DFT results

formula; space group; case; method; result; experiment
CuLiS; #216; -; mBJ; calculated direct band gap 1.886 eV; -
ordered InAs0.25Sb0.75; #25; (001) in-plane biaxial strain of +2%, no out-of-plane cell relaxation; DFT (PBEsol); wavenumber of the lowest-lying optical phonon at the Brillouin zone centre (negative if imaginary) 39.41 cm⁻¹; -
BaAg2SnTe4; I222; -; OFR2; mean atomic volume 33 Å³ per atom; -
double perovskite WCa3O6; -; -; HSEsol+SOC; calculated electronic band gap 4.7 eV; band gap 3.6 eV (powder, diffuse reflectance)
NiIr2Ta; #123; -; r2SCAN meta-GGA; formation energy -0.6 eV/atom; -
4H-SiC; -; P = 5 GPa; QSGW; calculated direct band gap 4.767 eV; SiC (3C, F-43m) at ambient pressure: smallest direct gap 6.0 eV (298 K)
L12 Pd3Sn; Pm-3m; +1.5% biaxial strain in the (111) plane, other dimensions held; PET-OMAD-S (machine-learned potential); wavenumber of the lowest-lying optical phonon at the Brillouin zone centre (negative if imaginary) 97.92 cm⁻¹; -
ReV3; #225; -; DFT-LDA; mean atomic volume 13 Å³ per atom; -
ScAl3N4; P3m1; -1% biaxial strain in the (0001) plane; vdW-DF2; mean atomic volume 12 Å³ per atom; -
MgCd3S3Se; Cm; -; DFT (PBEsol); electron effective mass m* 0.14 m0; -
PdNbS2; #187; -; PET-OMat-S (machine-learned potential); "C44 18.37 GPa; Hill-averaged Poisson ratio 0.341; aggregate compressional wave velocity VP 4.874 km/s; shear sound speed (polycrystalline) 2.394 km/s; Debye temperature from elastic wave velocities 303.3 K"; -
TaNbCS2; C2/m; -; r2SCAN+D3(BJ); mean atomic volume 16 Å³ per atom; -